First-principles data

Task: estimate the r²SCAN+rVV10 result for monoclinic Be₂GeSiAs₄ [Pc].
Answer: calculated minimum direct band gap 1.07 eV

Q: What does HSE06 give for trirutile Al₂TeO₆?
A: The calculated minimum direct band gap is 4.23 eV and the calculated band gap including spin-orbit coupling is 4.24 eV.

When Cd0.25Zn0.75S (alloy, P63mc) is measured, the band gap is 3.2 eV (film, optical absorption).
Task: estimate the HSE06 result for cubic Zn₃CdS₄ [P4̄3m].
Answer: calculated minimum direct band gap 2.99 eV and calculated band gap including spin-orbit coupling 2.97 eV

Task: estimate the HSE06 result for rhombohedral Rh₂Ge₃Te₃ [R3̄].
Answer: calculated minimum direct band gap 0.84 eV